Calculated properties

Q: What does r2SCAN meta-GGA give for NbMoS3Se (P3m1) (remark: doubtful: it includes the strain energy of another functional's geometry)?
A: The formation energy is -1.01 eV per atom.

Task: estimate the PET-OMAD-S (machine-learned potential) result for CdZnS2 (P3m1) (-3% biaxial strain in the (11-20) plane).
Answer: energy relative to the unstrained cell 12.27 meV/atom and mean in-plane stress, positive in tension -2.849 GPa

Q: What does r2SCAN meta-GGA give for tetragonal O6SnSr2Ti (#123) (at 2 GPa)?
A: The lattice constant a is 5.618 Å, the lattice constant c is 3.988 Å, the density is 5.777 g/cm³, the mean distance to the nearest neighbour is 2.130 Å, the shortest distance from Sn to its first shell of neighbours is 1.994 Å and the longest distance from Sn to its first shell of neighbours is 2.033 Å.

Task: estimate the HSE06@PBE result for hexagonal GaLuO3 (#194) (+0.75% shear strain between [0001] and [11-20]).
Answer: calculated smallest direct gap 4.268 eV

Task: estimate the HSE06@PBE result for tetragonal K2NbO6Ta (#123).
Answer: calculated smallest direct gap 3.702 eV

Task: estimate the MACE-MPA-0 (machine-learned potential) result for B2 IrAl (Pm-3m).
Answer: volume 13.6 Å³ per atom

Task: estimate the DFT-LDA result for Cu3Au-type MnPt3.
Answer: net magnetic moment 1.02 μB per atom
Experiment gives MnPt3 (Pm-3m) a saturation moment per atom of 1.01 μB.

Q: What does DFT (PBE) give for HfZr2N3 (P-3m1)?
A: The density of states within about 0.2 eV of the Fermi level is 0.317 states/eV per atom.